Q: What does SevenNet-0 (machine-learned potential) give for rutile VO2 ((110) biaxial strain, ε = +0.75%)?
A: The volume is 10.5 A^3/atom.
In the lab, unstrained VO2 (P42/mnm) shows a volume of 9.77 Å³/atom (diffraction).

Task: estimate the HSE06 result for Li2Ca2SeTeF2 (No. 99).
Answer: volume 18.5 A^3/atom

Task: estimate the vdW-DF result for strontium lead oxide (SrPbO3) (No. 12).
Answer: volume 18.2 A^3/atom
When SrPbO3 (Pnma) is measured, the volume is 14.54 Å³/atom (diffraction).

Task: estimate the sX-LDA result for hexagonal CdTe.
Answer: volume 33.9 A^3/atom
Experiment gives CdTe (F-43m) a volume of 34.01 Å³/atom (diffraction).

Task: estimate the PET-OMAD-S (machine-learned potential) result for Cd2Hg2ZnSe5 (Cm) (+1.5% biaxial strain in the (001) plane).
Answer: volume 27.4 A^3/atom

Q: What does GFN1-xTB (tight binding) give for Pb2SeTe (No. 129) ((001) biaxial strain, ε = +1.6%)?
A: The volume is 29.1 A^3/atom.

Task: estimate the rigid-ion Morse (force field) result for GeTiO4 (No. 47).
Answer: volume 9.9 A^3/atom

Task: estimate the r2SCAN+rVV10 result for palladium nickel germanide (PdNiGe) (No. 129).
Answer: volume 13.3 A^3/atom

Q: What does HISS+SOC give for V3MoN4 (P-6m2)?
A: The volume is 8.6 A^3/atom.

Q: What does PBEsol give for potassium titanium tungsten nitride (K2TiWN4) (No. 82)?
A: The volume is 17.2 A^3/atom.

Task: estimate the PBEsol result for Ge7S5Se2 (No. 166).
Answer: volume 19.7 A^3/atom

Q: What does HSE12 give for Ba4PoTe3 (No. 221)?
A: The volume is 44.2 A^3/atom.